CsNa2VSe4 (I-42m) by AM05 → stiffness matrix element C33 22.77 GPa, stiffness matrix element C44 5.50 GPa, Hill-averaged Poisson ratio 0.323, longitudinal sound velocity v_l (polycrystalline) 2.806 km s⁻¹, polycrystalline transverse sound velocity 1.433 km s⁻¹, Debye temperature derived from elastic moduli 150.3 K
W3Ag2Ni (P4/mmm), on the lattice of W3Ir2Ni by HSE06 → stiffness matrix element C33 400.6 GPa, stiffness matrix element C44 170.7 GPa, Hill-averaged Poisson ratio 0.376, longitudinal sound velocity v_l (polycrystalline) 5.050 km s⁻¹, polycrystalline transverse sound velocity 2.248 km s⁻¹, Debye temperature derived from elastic moduli 311.9 K
RbGeBiI6 (P312) by PBEsol → stiffness matrix element C33 6.31 GPa, stiffness matrix element C44 4.29 GPa, Hill-averaged Poisson ratio 0.333, longitudinal sound velocity v_l (polycrystalline) 1.684 km s⁻¹, polycrystalline transverse sound velocity 0.843 km s⁻¹, Debye temperature derived from elastic moduli 78.63 K
Ru2RhNiAl4 (P4mm) by r2SCAN → stiffness matrix element C33 360.1 GPa, stiffness matrix element C44 121.3 GPa, Hill-averaged Poisson ratio 0.261, longitudinal sound velocity v_l (polycrystalline) 6.896 km s⁻¹, polycrystalline transverse sound velocity 3.925 km s⁻¹, Debye temperature derived from elastic moduli 553.7 K
Ta2Mn3Au (P6_3/mmc) by r2SCAN → stiffness matrix element C33 384.0 GPa, stiffness matrix element C44 88.69 GPa, Hill-averaged Poisson ratio 0.324, longitudinal sound velocity v_l (polycrystalline) 5.247 km s⁻¹, polycrystalline transverse sound velocity 2.675 km s⁻¹, Debye temperature derived from elastic moduli 371.0 K
TaPt6Pb (P4/mmm) by PBEsol → stiffness matrix element C33 292.2 GPa, stiffness matrix element C44 37.35 GPa, Hill-averaged Poisson ratio 0.381, longitudinal sound velocity v_l (polycrystalline) 3.880 km s⁻¹, polycrystalline transverse sound velocity 1.702 km s⁻¹, Debye temperature derived from elastic moduli 226.0 K
Pd5Pt (P-62m) by r2SCAN → stiffness matrix element C33 284.2 GPa, stiffness matrix element C44 26.40 GPa, Hill-averaged Poisson ratio 0.415, longitudinal sound velocity v_l (polycrystalline) 4.268 km s⁻¹, polycrystalline transverse sound velocity 1.628 km s⁻¹, Debye temperature derived from elastic moduli 222.7 K
SrMgLiSi2 (P42/mmc) by PBEsol → stiffness matrix element C33 98.56 GPa, stiffness matrix element C44 49.95 GPa, Hill-averaged Poisson ratio 0.192, longitudinal sound velocity v_l (polycrystalline) 6.073 km s⁻¹, polycrystalline transverse sound velocity 3.750 km s⁻¹, Debye temperature derived from elastic moduli 445.3 K
ZrSiO4 (I4_1/amd) by r2SCAN → stiffness matrix element C33 480.3 GPa, stiffness matrix element C44 110.3 GPa, Hill-averaged Poisson ratio 0.296, longitudinal sound velocity v_l (polycrystalline) 8.947 km s⁻¹, polycrystalline transverse sound velocity 4.815 km s⁻¹, Debye temperature derived from elastic moduli 720.5 K; vs experiment: C33 489.6 GPa (zircon), C44 113.6 GPa (zircon), Poisson's ratio 0.25 (zircon, 298 K), longitudinal speed of sound 8.935 km/s (zircon, single crystal, 298 K, Hill average from single-crystal elastic constants, ultrasonic pulse), transverse speed of sound 4.828 km/s (zircon, single crystal, 298 K, Hill average from single-crystal elastic constants, ultrasonic pulse), Debye temperature 718 K (single crystal, from elastic constants, mean sound speed from measured single-crystal elastic constants)
Sc3Au2In (P4/mmm) by PBEsol → stiffness matrix element C33 111.4 GPa, stiffness matrix element C44 55.49 GPa, Hill-averaged Poisson ratio 0.333, longitudinal sound velocity v_l (polycrystalline) 4.043 km s⁻¹, polycrystalline transverse sound velocity 2.022 km s⁻¹, Debye temperature derived from elastic moduli 249.4 K
Ba2Ag4InSi3 (P-4m2) by PBEsol → stiffness matrix element C33 106.1 GPa, stiffness matrix element C44 40.52 GPa, Hill-averaged Poisson ratio 0.296, longitudinal sound velocity v_l (polycrystalline) 4.106 km s⁻¹, polycrystalline transverse sound velocity 2.208 km s⁻¹, Debye temperature derived from elastic moduli 261.4 K
Zn2In2S2Se3 (P-3m1) by LDA → stiffness matrix element C33 90.47 GPa, stiffness matrix element C44 15.79 GPa, Hill-averaged Poisson ratio 0.317
ZrGeO4 (I-4m2) by HSE06 → stiffness matrix element C33 281.2 GPa, stiffness matrix element C44 47.19 GPa, Hill-averaged Poisson ratio 0.357, longitudinal sound velocity v_l (polycrystalline) 7.343 km s⁻¹, polycrystalline transverse sound velocity 3.466 km s⁻¹, Debye temperature derived from elastic moduli 502.9 K
Sc5Sb4Se (I4/m) by PBEsol → stiffness matrix element C33 177.2 GPa, stiffness matrix element C44 27.64 GPa, Hill-averaged Poisson ratio 0.262, longitudinal sound velocity v_l (polycrystalline) 4.844 km s⁻¹, polycrystalline transverse sound velocity 2.752 km s⁻¹, Debye temperature derived from elastic moduli 318.1 K
In4GaPSb4 (R3m) by r2SCAN → stiffness matrix element C33 93.38 GPa, stiffness matrix element C44 21.45 GPa, Hill-averaged Poisson ratio 0.295, Vickers hardness predicted by an empirical model 3.373 GPa, longitudinal sound velocity v_l (polycrystalline) 3.773 km s⁻¹, polycrystalline transverse sound velocity 2.035 km s⁻¹
Ca2Ni2O5 (P4/mmm) by PBEsol → stiffness matrix element C33 195.7 GPa, stiffness matrix element C44 26.02 GPa, Hill-averaged Poisson ratio 0.366, longitudinal sound velocity v_l (polycrystalline) 6.750 km s⁻¹, polycrystalline transverse sound velocity 3.106 km s⁻¹, Debye temperature derived from elastic moduli 469.0 K
Ta2RuGe2 (P4/mbm) by r2SCAN → stiffness matrix element C33 304.9 GPa, stiffness matrix element C44 102.6 GPa, Hill-averaged Poisson ratio 0.277, longitudinal sound velocity v_l (polycrystalline) 5.302 km s⁻¹, polycrystalline transverse sound velocity 2.946 km s⁻¹, Debye temperature derived from elastic moduli 388.4 K
ScPt6Cd (P4/mmm), on the lattice of ScPt6Zn by HSE06 → stiffness matrix element C33 344.0 GPa, stiffness matrix element C44 122.4 GPa, Hill-averaged Poisson ratio 0.344, longitudinal sound velocity v_l (polycrystalline) 4.604 km s⁻¹, polycrystalline transverse sound velocity 2.247 km s⁻¹, Debye temperature derived from elastic moduli 303.6 K
SrCa3Au4 (P3m1) by HSE06 → stiffness matrix element C33 17.58 GPa, stiffness matrix element C44 9.33 GPa, Hill-averaged Poisson ratio 0.358, longitudinal sound velocity v_l (polycrystalline) 2.390 km s⁻¹, polycrystalline transverse sound velocity 1.124 km s⁻¹, Debye temperature derived from elastic moduli 119.8 K
Ba3PtPd8 (R-3m) by PBEsol → stiffness matrix element C33 174.4 GPa, stiffness matrix element C44 39.57 GPa, Hill-averaged Poisson ratio 0.351, longitudinal sound velocity v_l (polycrystalline) 3.892 km s⁻¹, polycrystalline transverse sound velocity 1.864 km s⁻¹, Debye temperature derived from elastic moduli 231.4 K
CsK2AsO4 (I-42m) by PBEsol → stiffness matrix element C33 36.14 GPa, stiffness matrix element C44 9.70 GPa, Hill-averaged Poisson ratio 0.368, longitudinal sound velocity v_l (polycrystalline) 3.618 km s⁻¹, polycrystalline transverse sound velocity 1.653 km s⁻¹, Debye temperature derived from elastic moduli 204.2 K
LuZrBi (P4/nmm) by PBEsol → stiffness matrix element C33 155.7 GPa, stiffness matrix element C44 28.55 GPa, Hill-averaged Poisson ratio 0.335
Hf3Ti3CoSb2 (P-62m) by HSE06 → stiffness matrix element C33 217.9 GPa, stiffness matrix element C44 83.56 GPa, Hill-averaged Poisson ratio 0.261, longitudinal sound velocity v_l (polycrystalline) 4.984 km s⁻¹, polycrystalline transverse sound velocity 2.833 km s⁻¹, Debye temperature derived from elastic moduli 352.4 K
Li3PtPd8 (R-3m) by r2SCAN → stiffness matrix element C33 235.8 GPa, stiffness matrix element C44 23.20 GPa, Hill-averaged Poisson ratio 0.350, longitudinal sound velocity v_l (polycrystalline) 4.396 km s⁻¹, polycrystalline transverse sound velocity 2.111 km s⁻¹, Debye temperature derived from elastic moduli 275.9 K
CsBiSe2 (R3m) by LDA → stiffness matrix element C33 73.16 GPa, stiffness matrix element C44 23.77 GPa, Hill-averaged Poisson ratio 0.281, longitudinal sound velocity v_l (polycrystalline) 3.196 km s⁻¹, polycrystalline transverse sound velocity 1.763 km s⁻¹, Debye temperature derived from elastic moduli 183.7 K
MgPt6Ga (P4/mmm) by HSE06 → stiffness matrix element C33 313.2 GPa, stiffness matrix element C44 110.3 GPa, Hill-averaged Poisson ratio 0.331, longitudinal sound velocity v_l (polycrystalline) 4.398 km s⁻¹, polycrystalline transverse sound velocity 2.210 km s⁻¹, Debye temperature derived from elastic moduli 299.8 K
LuZr4TiGe4 (P4/m) by r2SCAN → stiffness matrix element C33 195.9 GPa, stiffness matrix element C44 95.83 GPa, Hill-averaged Poisson ratio 0.236, longitudinal sound velocity v_l (polycrystalline) 5.463 km s⁻¹, polycrystalline transverse sound velocity 3.210 km s⁻¹, Debye temperature derived from elastic moduli 394.5 K
TaRu4Al3 (P4/mmm) by HISS → stiffness matrix element C33 480.5 GPa, stiffness matrix element C44 121.6 GPa, Hill-averaged Poisson ratio 0.263, longitudinal sound velocity v_l (polycrystalline) 6.644 km s⁻¹, polycrystalline transverse sound velocity 3.765 km s⁻¹, Debye temperature derived from elastic moduli 522.0 K
Ta3V2CN4 (P3m1) by r2SCAN → stiffness matrix element C33 852.1 GPa, stiffness matrix element C44 203.1 GPa, Hill-averaged Poisson ratio 0.221, longitudinal sound velocity v_l (polycrystalline) 7.383 km s⁻¹, polycrystalline transverse sound velocity 4.420 km s⁻¹, Debye temperature derived from elastic moduli 674.3 K
K2CdSiTe4 (I-42m) by PBEsol → stiffness matrix element C33 52.55 GPa, stiffness matrix element C44 7.96 GPa, Hill-averaged Poisson ratio 0.277, longitudinal sound velocity v_l (polycrystalline) 2.653 km s⁻¹, polycrystalline transverse sound velocity 1.473 km s⁻¹, Debye temperature derived from elastic moduli 154.0 K
La4PdCuZn2 (P-6m2) by rVV10 → stiffness matrix element C33 30.83 GPa, stiffness matrix element C44 14.94 GPa, Hill-averaged Poisson ratio 0.294, longitudinal sound velocity v_l (polycrystalline) 2.874 km s⁻¹, polycrystalline transverse sound velocity 1.551 km s⁻¹, Debye temperature derived from elastic moduli 170.7 K
LiBa2AuAs2 (P-6m2) by r2SCAN → stiffness matrix element C33 72.89 GPa, stiffness matrix element C44 29.08 GPa, Hill-averaged Poisson ratio 0.229, longitudinal sound velocity v_l (polycrystalline) 3.775 km s⁻¹, polycrystalline transverse sound velocity 2.240 km s⁻¹, Debye temperature derived from elastic moduli 244.2 K